| crystal | symmetry | method | atomic volume [Å³ per atom] | measured |
|---|---|---|---|---|
| Mg₃ZnSe₂S₂ | P4/mmm, #123 | PBEsol | 18.4 | - |
| ZnCdS₂ | P-4m2, #115 | PBEsol | 21.8 | - |
| Sn₂Ge₄TeSe₅ | P1, #1 | LDA | 23.8 | - |
| Ti₄Ni₄Ge₂PtSi | Pm, #6 | SevenNet-l3i5 (machine-learned potential) | 14.0 | - |
| TaNbCN | R3m, #160 | SevenNet-l3i5 (machine-learned potential) | 11.2 | - |
| antiperovskite Sc3InN | Pm-3m | r²SCAN | 17.7 | volume = 17.60 Å³/atom (diffraction) |
| KBiF₆ | P4₂/mcm, #132 | SevenNet-0 (machine-learned potential) | 18.9 | KBiF6 (P-4c2): volume = 17.33 Å³/atom (diffraction) |
| In₂AlGaO₆ | R3, #146 | PBEsol | 10.6 | - |
| Sn₃Si | P-4m2, #115 | r²SCAN | 31.1 | - |
| CsC₈ | P6/mmm, #191 | PET-OMat-S (machine-learned potential) | 14.8 | - |
| Cd₂SSe | P3m1, #156 | PBEsol | 26.3 | - |
| LiNO₃ | R-3c, #167 | MACE-MPA-0 (machine-learned potential) | 10.3 | - |